Simulation summary

Crystal & Space group & Case & measured & Functional & Remark & Result \\
\hline
orthorhombic Ni5MnCo6Fe4 & Fmmm & - & - & DFT-LDA & doubtful & near-Fermi-level density of states (DOS, window half-width ≈ 0.4 eV) 1.163 states/eV per atom; spin polarisation of the electronic states near the Fermi level -9.37 %; maximum atom-resolved spin moment 2.312 Bohr magnetons \\
trigonal W2Nb2S5Se3 & P3m1 & bismuth at the sulfur position (site 1 of 5), 1 out of 15 & - & optB88-vdW & - & near-Fermi-level density of states (DOS, window half-width ≈ 0.4 eV) 0.332 states/eV per atom \\
hexagonal W2TaN3 & P-6m2 & - & - & DFT (PBEsol) & - & near-Fermi-level density of states (DOS, window half-width ≈ 0.4 eV) 0.453 states/eV per atom \\
Ni4As3Se5 & R3 & Al substituting for Ni (next to 3 As and 3 Se), 1 in 8 & - & DFT (PBEsol) & - & near-Fermi-level density of states (DOS, window half-width ≈ 0.4 eV) 0.484 states/eV per atom \\
hexagonal VWS4 & P-6m2 & neutral interstitial copper, supercell size: 24 atoms & - & r2SCAN meta-GGA & doubtful & near-Fermi-level density of states (DOS, window half-width ≈ 0.4 eV) 0.288 states/eV per atom \\
cubic PdPtSi & F-43m & silver at the palladium position, 1 out of 8 & - & TPSS & doubtful & near-Fermi-level density of states (DOS, window half-width ≈ 0.4 eV) 0.408 states/eV per atom \\
Ta & Im-3m & - & shear modulus = 70 GPa, Young's modulus = 180 GPa (grade Ta-GS), C11 = 267 GPa (bcc), C12 = 158 GPa (bcc, single crystal), C44 = 82.5 GPa (at 25 °C, by ultrasonic pulse superposition, on a single crystal) & DFT-LDA & - & near-Fermi-level density of states (DOS, window half-width ≈ 0.4 eV) 1.215 states/eV per atom; Hill-averaged shear modulus G_H 69.72 GPa; Hill Young's modulus E_H 190.0 GPa; elastic stiffness coefficient c11 317.6 GPa; elastic stiffness coefficient c12 187.3 GPa; elastic stiffness coefficient c44 72.98 GPa \\
tetragonal Al2CaSrO6 & P4/mmm & - & - & AM05 & doubtful & near-Fermi-level density of states (DOS, window half-width ≈ 0.4 eV) 0.600 states/eV per atom \\